Calculated properties

Ge11Ir5O32 in Pmm2 was studied in DFT-r2SCAN, where its magnetization M equals 0.01 μB/atom. orthorhombic Sr3B2N4 in P2_12_12_1 was studied in DFT-r2SCAN, where its formation energy per atom equals -1.29 eV atom⁻¹. Within DFT-PBEsol, tetragonal Nb5Ge3 is found to have a B_0 of 195 GPa. Within DFT-PBEsol, triclinic zinc chromium oxide (Zn13CrO14) in P1 is found to have a G of 34 GPa and an elastic modulus (E) of 93 GPa. SrSiO3 in P-1 was studied in DFT-r2SCAN, where its mean atomic volume equals 14.9 Å³ per atom. In experiments on SrSiO3 (C2/c), the volume is 14.92 Å³/atom (293 K, diffraction). Within DFT-r2SCAN, monoclinic ScTa24As16S16 in Pm is found to have a density of 9.68 g/cm³, a formation energy with respect to competing phases of 17 meV atom⁻¹, an atomization energy per atom of 6.00 eV atom⁻¹ and a total DOS at the Fermi energy of 0.21 per eV per atom. CrSeS in Imma was studied in DFT-r2SCAN, where its G equals 16 GPa and its elastic modulus (E) equals 44 GPa. Ca2As2O7 in P21/m was studied in DFT-r2SCAN, where its density equals 3.55 g/cm³ and its atomization energy per atom equals 4.96 eV atom⁻¹. orthorhombic radium hafnium nitride (RaHfN2) in Pna2_1 was studied in DFT-r2SCAN, where its ion-clamped dielectric constant (r²SCAN) equals 5.70. Within DFT-r2SCAN, the (010) surface of PrHg3Te in Cmcm (slab: large) is found to have an energy of adsorption of OOH (r²SCAN meta-GGA) of 4.42 eV. Within r2SCAN+rVV10, orthorhombic praseodymium scandium sulfide (PrScS3) in Pnma (remark: 4f moments left out) is found to have a magnetization M of 0.00 μB/atom. Within DFT-r2SCAN, orthorhombic Sr2(AsO4)Cl in Pbcm is found to have a G of 34 GPa and an elastic modulus (E) of 85 GPa. Within DFT-r2SCAN, the (110) facet of monoclinic Si15O8N14 in Cc is found to have a γ_surf of 2.14 J/m^2. cubic Ir3Pb7 intermetallic in Im-3m (spin-restricted) was studied in DFT-r2SCAN, where its G equals 32.9 GPa and its elastic modulus (E) equals 88.1 GPa. cubic La4NiAg intermetallic in F-43m was studied in DFT-r2SCAN, where its mean atomic volume equals 28.8 Å³ per atom. Within r2SCAN+rVV10, Cs2Rb2PdTe2Cl2 in Cmcm is found to have a B_0 of 23 GPa. Within DFT-r2SCAN, tetragonal silver tantalum sulfide (Ag3TaS4) in I-42m is found to have a formation energy per atom of -0.56 eV atom⁻¹. rhombohedral SnGe3Te4 in R3m was studied in r2SCAN+rVV10, where its mean atomic volume equals 28.8 Å³ per atom. Within DFT-r2SCAN, the (10-10) facet of hexagonal chromium niobium sulfide (Cr3Nb9S16) in P-6 (remark: on the CrNb side of (10−10), next to Nb) is found to have an energy barrier for CH4 dissociation from the molecularly adsorbed state (r²SCAN) of 0.58 eV, a dissociative adsorption barrier of gas-phase CH4 (r2SCAN) of 0.26 eV and a r2SCAN transition-state energy for CH4 dissociation of 0.26 eV. tetragonal tantalum gold sulfide (Ta14AuS2) in I4/mmm was studied in DFT-r2SCAN, where its formation energy per atom equals -0.17 eV atom⁻¹. Within DFT-r2SCAN, the (013) facet of orthorhombic tungsten carbide (W26C27) in Amm2 is found to have a γ_surf of 3.58 J/m^2. Within DFT-r2SCAN, orthorhombic gallium iridium oxide (GaIr2O6) in Cmmm is found to have a mean atomic volume of 10.5 Å³ per atom. Within r2SCAN+rVV10, Sr5Bi2Te2 in R3 is found to have a B_0 of 32 GPa. orthorhombic beryllium rhodium oxide (BeRh2O4) in Pnma (element: O, hole: whole) was studied in r2SCAN, with a whole hole, where its O K-edge E_0 (first inflection, FCH) equals 531.3 eV, its full-core-hole first-peak position in O 1s XAS equals 531.8 eV, its O K-edge XANES first-peak cross section (full core hole) equals 1.555 Mb and its O K-edge XAS energy at maximum intensity, E_max (FCH) equals 531.8 eV. Within DFT-r2SCAN, antiperovskite Mg3SbN is found to have a magnetization M of 0.00 μB/atom. trigonal rubidium potassium niobium telluride (RbKNb2Te4) in P-3m1 was studied in r2SCAN+rVV10, where its mean atomic volume equals 28.5 Å³ per atom. orthorhombic palladium gold rhenium nitride (PdAuRe2N4) in Pmma was studied in DFT-r2SCAN, where its density equals 13.32 g/cm³, its formation energy with respect to competing phases equals -6 meV atom⁻¹, its atomization energy per atom equals 5.33 eV atom⁻¹ and its total DOS at the Fermi energy equals 0.18 per eV per atom. Within DFT-HSE06, rhombohedral cesium scandium telluride (CsScTe2) in R-3m is found to have a calculated lowest direct bandgap of 2.22 eV, a calculated band-gap energy (incl. SOC) of 1.29 eV, a density of 4.99 g/cm³ and a formation energy with respect to competing phases of -13 meV atom⁻¹. Within DFT-HSE06, triclinic Cs8Zr3Ti11GeTaAsO35 in P1 is found to have a calculated band gap E_g of 2.61 eV. Within DFT-r2SCAN, the (100) surface of BaSnAs2 in I4/mcm is found to have a γ_surf of 0.52 J/m^2. Within DFT-r2SCAN, orthorhombic platinum silicide (PtSi2) in Pnnm (element: Pt) is found to have a surface energy of the most stable facet and termination of 0.87 J/m^2, an electron work function for the energetically most favorable surface orientation and termination of 4.87 eV and a Pt fraction of the lowest-energy surface in top view of 32 %. Within r2SCAN+rVV10, the (0001) facet of trigonal indium tungsten selenide (In3W4Se11) in P3 (remark: may be polar) is found to have a γ_surf of 0.15 J/m^2.